crystal	symmetry	system	theory	remark	result	lab value
Co	I-43m	-	PET-OMat-S (machine-learned potential)	-	volume 11.0 Å³/atom	Co (Fm-3m): volume = 11.13 Å³/atom (291 K, diffraction)
In3GaN4	P63mc	-	LDA	-	lattice constant a 6.832 Å; lattice constant c 5.542 Å; density 6.971 g/cm³; mean distance to the nearest neighbour 2.007 Å; shortest distance from Ga to its first shell of neighbours 1.925 Å; longest distance from Ga to its first shell of neighbours 1.954 Å	-
ZrTaTi<sub>2</sub>Si<sub>4</sub>	Cmmm, no. 65	+1% uniaxial strain along [100]	PBEsol	-	lattice constant a 7.419 Å; lattice constant b 8.922 Å; lattice constant c 3.734 Å; density 6.453 g/cm³; mean distance to the nearest neighbour 2.623 Å; shortest distance from Ti to its first shell of neighbours 2.635 Å	-
ordered Sc<sub>0.8</sub>Al<sub>0.2</sub>N	R-3m, no. 166	-	PBE	-	bulk modulus 206 GPa	-
Cd<sub>2</sub>SbBr	P3m1, no. 156	-	r2SCAN+rVV10	-	density of states within about 0.4 eV of the Fermi level 0.210 states/eV per atom	-
AlNbO<sub>4</sub>	P2<sub>1</sub>/c, no. 14	-	SevenNet-l3i5 (machine-learned potential)	without LO-TO splitting	highest zone-center phonon frequency 767 cm-1	-
Pd<sub>4</sub>AuAgSn<sub>4</sub>	Pm, no. 6	+4.5% shear strain between [100] and [010]	r²SCAN	-	mean distance to the nearest neighbour 2.705 Å; shortest distance from Sn to its first shell of neighbours 2.629 Å; longest distance from Sn to its first shell of neighbours 3.123 Å	-
GePb<sub>3</sub>C<sub>3</sub>Sn	Pm, no. 6	-	PBEsol	-	density 8.456 g/cm³; mean distance to the nearest neighbour 2.308 Å; lattice constant a 6.829 Å; lattice constant b 3.771 Å; lattice constant c 6.863 Å; β of the conventional cell 109.4 °	-
ordered Cd<sub>0.5</sub>Hg<sub>0.5</sub>I<sub>2</sub>	P-4m2, no. 115	-1.5% biaxial strain in the (001) plane	PBE+D3	without LO-TO splitting	highest zone-center phonon frequency 169 cm-1	-
Al3B2P2As3	R3m	-3% biaxial strain in the (11-20) plane	MACE-MPA-0 (machine-learned potential)	-	volume 18.1 Å³/atom	-
YScSn	I4/mmm, no. 139	-	PBE	-	elastic constant C33 149.6 GPa; elastic constant C44 32.84 GPa	-
TaVN2	P3m1	-3% uniaxial strain along [0001], other dimensions held	r²SCAN	-	mean distance to the nearest neighbour 1.992 Å; shortest distance from V to its first shell of neighbours 1.911 Å; longest distance from V to its first shell of neighbours 2.071 Å	-
Pd<sub>2</sub>PtNi<sub>5</sub>	P4/mmm, no. 123	-	SevenNet-l3i5 (machine-learned potential)	-	volume 12.8 Å³/atom	-
Ba<sub>2</sub>ZrTiO<sub>6</sub>	P4/mmm, no. 123	-1.5% uniaxial strain along [110]	revTPSS	-	volume 13.8 Å³/atom	-
W<sub>2</sub>MoReSe<sub>8</sub>	P3m1, no. 156	-	LAK	-	density of states within about 0.4 eV of the Fermi level 0.151 states/eV per atom; spin polarisation near the Fermi level 77.62 %; largest spin moment on one atom 1.057 μB	-
Sn<sub>2</sub>GeSi<sub>3</sub>N<sub>8</sub>	Pm, no. 6	-1% biaxial strain in the (001) plane	PBEsol	doubtful	hole mass (harmonic mean over directions) 6.748 m_e	-